1. AgCd2GaS4 (Pmn21), Te substituting for S (site 3 of 3), 1 in 16: HSE06 calculated maximum bandgap in the neighbourhood of the Fermi energy 2.061 eV, calculated energy of the lowest unoccupied state relative to the highest occupied state 2.061 eV; vs experiment: undoped AgCd2GaS4 (Pmn21): band gap 2.15 eV (300 K)
2. Hf1 Mg1 O6 Y2 (#146), P<sub>O</sub> (site 1 of 2), 1 of 24 replaced: r2SCAN calculated maximum bandgap in the neighbourhood of the Fermi energy 2.576 eV, calculated energy of the lowest unoccupied state relative to the highest occupied state 1.254 eV
3. C1 Cd1 N2 (#166), Ge<sub>N</sub>, 3.85% Ge doping: r2SCAN calculated maximum bandgap in the neighbourhood of the Fermi energy 1.806 eV, calculated energy of the lowest unoccupied state relative to the highest occupied state 0.000 eV
4. Mg3 N8 Si3 Y2 (#6), H<sub>i</sub><sup>0</sup>, simulation box of 32 atoms: HSE06 calculated maximum bandgap in the neighbourhood of the Fermi energy 2.655 eV, calculated energy of the lowest unoccupied state relative to the highest occupied state 0.000 eV
5. Cu2ZnGeTe4 (I-4): optB88-vdW calculated maximum bandgap in the neighbourhood of the Fermi energy 0.291 eV, calculated energy of the lowest unoccupied state relative to the highest occupied state 0.000 eV
6. Cs2 F4 O2 Te1 (#12), V<sub>O</sub><sup>0</sup>, simulation box of 36 atoms: r2SCAN calculated maximum bandgap in the neighbourhood of the Fermi energy 3.972 eV, calculated energy of the lowest unoccupied state relative to the highest occupied state 3.972 eV
7. Al1 In2 N4 Sc1 (#38), Cd<sub>Sc</sub>, 1 of 4 replaced: HISS calculated maximum bandgap in the neighbourhood of the Fermi energy 1.219 eV, calculated energy of the lowest unoccupied state relative to the highest occupied state 0.806 eV, total spin moment m<sub>s</sub> of the cell 1 μB, maximum site-projected spin moment 0.354 μB
8. Ca1 O4 W1 (#13): HSE06 calculated maximum bandgap in the neighbourhood of the Fermi energy 4.977 eV, calculated energy of the lowest unoccupied state relative to the highest occupied state 4.977 eV
9. K1 O3 Ta1 (#221), Sr<sub>K</sub>, 7.14% Sr doping: HSE06 calculated maximum bandgap in the neighbourhood of the Fermi energy 3.641 eV, calculated energy of the lowest unoccupied state relative to the highest occupied state 0.000 eV; vs experiment: undoped K1 O3 Ta1 (perovskite, cubic, Pm-3m): band gap 3.62 eV (286 K, second of two analyses, Faraday effect)
10. Ca1 O8 Zn7 (#156), S<sub>O</sub> (site 1 of 4), 6.25% S doping: DD-PBE0 calculated maximum bandgap in the neighbourhood of the Fermi energy 2.589 eV, calculated energy of the lowest unoccupied state relative to the highest occupied state 2.589 eV
11. beta-GaS, Zn<sub>S</sub>, 6.25% Zn doping: HSE06 calculated maximum bandgap in the neighbourhood of the Fermi energy 0.321 eV, calculated energy of the lowest unoccupied state relative to the highest occupied state 0.000 eV; vs experiment: undoped GaS (beta polytype, hexagonal, P63/mmc): band gap 2.59 eV (77 K)
12. Fr2NaTlF6 (Fm-3m): HSE06 calculated maximum bandgap in the neighbourhood of the Fermi energy 5.519 eV, calculated energy of the lowest unoccupied state relative to the highest occupied state 5.519 eV
13. Te1 Zn1 (#181), Cd<sub>Zn</sub>, 1 of 12 replaced: r2SCAN0 calculated maximum bandgap in the neighbourhood of the Fermi energy 2.291 eV, calculated energy of the lowest unoccupied state relative to the highest occupied state 2.291 eV; vs experiment: undoped Te1 Zn1 (zincblende, F-43m): band gap 2.28 eV (300 K)
14. In3Ga2Sb5 (Cm), neutral Ga interstitial, 30-atom cell: HSE06 calculated maximum bandgap in the neighbourhood of the Fermi energy 0.465 eV, calculated energy of the lowest unoccupied state relative to the highest occupied state 0.000 eV
15. Ac2PH2Br (P-3m1), neutral O interstitial, 24-atom cell: HSEsol calculated maximum bandgap in the neighbourhood of the Fermi energy 2.111 eV, calculated energy of the lowest unoccupied state relative to the highest occupied state 2.111 eV
16. Br6 In2 K1 Y1 (#146): HSE06 calculated maximum bandgap in the neighbourhood of the Fermi energy 3.851 eV, calculated energy of the lowest unoccupied state relative to the highest occupied state 3.851 eV
17. Y2Sc3InN6 (Pmm2), neutral Sc interstitial, 24-atom cell: r2SCAN calculated maximum bandgap in the neighbourhood of the Fermi energy 0.447 eV, calculated energy of the lowest unoccupied state relative to the highest occupied state 0.000 eV
18. Hg1 Mg2 S8 Zn5 (#156): HSE06 calculated maximum bandgap in the neighbourhood of the Fermi energy 2.170 eV, calculated energy of the lowest unoccupied state relative to the highest occupied state 2.170 eV
19. As2 Se3, two-dimensional (2D) nanosheet: HSE06 calculated maximum bandgap in the neighbourhood of the Fermi energy 1.129 eV, calculated energy of the lowest unoccupied state relative to the highest occupied state 1.129 eV
20. ordered Si<sub>0.5</sub>Ge<sub>0.5</sub>O<sub>2</sub> (#65), V<sub>O</sub><sup>0</sup> (next to 1 Ge and 2 Si), simulation box of 24 atoms: r2SCAN calculated maximum bandgap in the neighbourhood of the Fermi energy 3.724 eV, calculated energy of the lowest unoccupied state relative to the highest occupied state 3.724 eV
21. K2 Pt1 Te2 (#12): r2SCAN calculated maximum bandgap in the neighbourhood of the Fermi energy 1.017 eV, calculated energy of the lowest unoccupied state relative to the highest occupied state 1.017 eV
22. Li9NS3 (Pm-3m), Pb substituting for Li (8-fold site), 1 in 36: PBEsol (remark: doubtful: the moment doesn't fit the electron count, so bands are partly filled on this k-mesh) calculated maximum bandgap in the neighbourhood of the Fermi energy 1.433 eV, calculated energy of the lowest unoccupied state relative to the highest occupied state 0.000 eV
23. BeGaAlSe4 (I-4): MS0 calculated maximum bandgap in the neighbourhood of the Fermi energy 2.423 eV, calculated energy of the lowest unoccupied state relative to the highest occupied state 2.423 eV
24. alpha-P<sub>3</sub>N<sub>5</sub> (#15), O<sub>N</sub> (site 2 of 3), 1 of 20 replaced: r2SCAN0 calculated maximum bandgap in the neighbourhood of the Fermi energy 3.683 eV, calculated energy of the lowest unoccupied state relative to the highest occupied state 3.683 eV, total spin moment m<sub>s</sub> of the cell 1 μB, maximum site-projected spin moment 0.172 μB; vs experiment: P3N5 (amorphous): optical gap 5.1 eV (film, approximate value)